DFT results

Within r2SCAN, magnesite (MgCO3) [R-3c] is found to have a K0 of 117 GPa. When MgCO3 (R-3c) is measured, the bulk modulus is 113.8 GPa (calcite-type rhombohedral, acoustic measurement).